Calculated properties

When TaNb3P4 in C2 (-1% uniaxial strain along [100]) is calculated with PET-OMAD-S (machine-learned potential), the strain energy per atom is 1.676 meV atom⁻¹ and the σ (uniaxial, tension positive) is -3.447 GPa.

We ran DFT-PBEsol on SnC in P63mc, #186 and found that its mh* (harmonic average over directions) is 0.215 m0.

When In2GeHfO7 in Cm, #8 (ε_biax = +3% in the (001) plane) is calculated with DFT-PBEsol, the cell parameter a is 6.881 Å, the unit-cell parameter b is 9.176 Å, the c-axis lattice parameter is 5.146 Å, the D_calc is 6.207 g/cm3, the average nearest-neighbor distance ⟨dNN⟩ is 1.897 Å and the shortest Ge–X distance (X in the first shell) is 1.745 Å.

We ran RPBE on ZrHfSiN in R3m, #160 and found that its DOS near EF (about ±0.2 eV) is 0.435 states/eV per atom and its Fermi-surface average of vF is 5.854 10⁵ m/s.

When ordered HfSi0.5Ge0.5O4 in Pmmm, #47 is calculated with DFT-PBE (remark: doubtful: it includes the strain energy of another functional's geometry), the formation energy from the elements is -2.6 eV/atom.

When Sn6O in P-31m (at 8 GPa) is calculated with GFN1-xTB (tight binding), the mean atomic volume is 17 Å³ per atom.

We ran hybrid DFT (HSE06) on marcasite-type FeP2 and found that its calculated Eg (direct) is 1.813 eV.

When brucite-type H2CoO2 is calculated with LDA+U, the magnetization M is 0.6 μB per atom.

We ran DFT-PBEsol on ordered AlAs0.5Sb0.5 in P-4m2, #115 and found that its elastic modulus C33 is 91.84 GPa, its elastic modulus C44 is 42.20 GPa, its Poisson's ratio (Voigt–Reuss–Hill average) is 0.272, its HV (empirical estimate) is 5.010 GPa, its isotropic aggregate VP is 5.145 km s⁻¹ and its polycrystalline transverse sound velocity is 2.880 km s⁻¹.

When an ultrathin sheet of SnBiSbTe4 is calculated with PET-MAD-S 1.6 (machine-learned potential), the softest optical mode frequency at q = 0 (negative if unstable) is 27.38 cm^-1.

We ran PET-MAD-S 1.6 (machine-learned potential) on ordered PbZnSeTe0.5S0.5 in P3m1, #156 and found that its mean atomic volume is 30 Å³ per atom.

When a sheet of Zr2Ti2Te3Se5 is calculated with DFT (r2SCAN) (remark: doubtful: it includes the strain energy of another functional's geometry), the formation energy from the elements is -1.2 eV/atom.

When Bi2Mn2Ga2O9 in Pbam, #55 is calculated with PBE+U, the mean atomic volume is 14 Å³ per atom.

When In2Ga2PAs2Sb in Pmm2 (+1.6% uniaxial strain along [001]) is calculated with hybrid DFT (HSE06), the calculated Eg (direct) is 0.563 eV.

We ran DFT-PBEsol on ordered PbHf0.5Zr0.5O3 in R3m, #160 and found that its cell parameter a is 5.837 Å, its c-axis lattice parameter is 14.52 Å, its D_calc is 9.071 g/cm3 and its average nearest-neighbor distance ⟨dNN⟩ is 2.107 Å.

When ZrSiO4 in Imm2, #44 is calculated with DFT-PBE, the average electron effective mass is 0.68 m0.

We ran vdW-DF-C09 on an ultrathin sheet of WSSe (+2% uniaxial strain along the shortest lattice vector) and found that its mh* (harmonic average over directions) is 0.457 m0, its strain energy per atom is 4.673 meV atom⁻¹ and its uniaxial stress as force per unit width (positive for tension) is 2.430 N/m.

We ran DFT-PBEsol on NiAs-type RhTe (remark: without LO-TO splitting) and found that its highest phonon wavenumber at q = 0 (without LO–TO splitting) is 210 cm^-1.

When BiVO4 in P4/nbm, #125 (ε_biax = -2% in the (001) plane) is calculated with MACE-MPA-0 (machine-learned potential), the strain energy per atom is 5.103 meV atom⁻¹ and the mean in-plane stress (negative in compression) is -3.166 GPa.

When AgPd2Sn in F-43m, #216 is calculated with MACE-MPA-0 (machine-learned potential), the mean atomic volume is 17 Å³ per atom.

When MgZnO2 in P3m1 (+1.6% biaxial strain in the (0001) plane) is calculated with DFT-PBE, the average electron effective mass is 0.25 m0.

Experiment gives unstrained SiC (F-43m) a volume of 10.35 Å³/atom (diffraction). When 3C-SiC in F-43m, #216 (uniaxially strained by +1.2% along [001]) is calculated with RPBE, the mean atomic volume is 11 Å³ per atom.

When 1T-HfSe2 in P-3m1, #164 (ε_biax = -1.5% in the (0001) plane) is calculated with PBE+D3(BJ), the softest optical mode frequency at q = 0 (negative if unstable) is 92.01 cm^-1.

We ran DFT-PBEsol on ordered W0.5Mo0.5O2 in P21/c, #14 and found that its mean atomic volume is 11 Å³ per atom.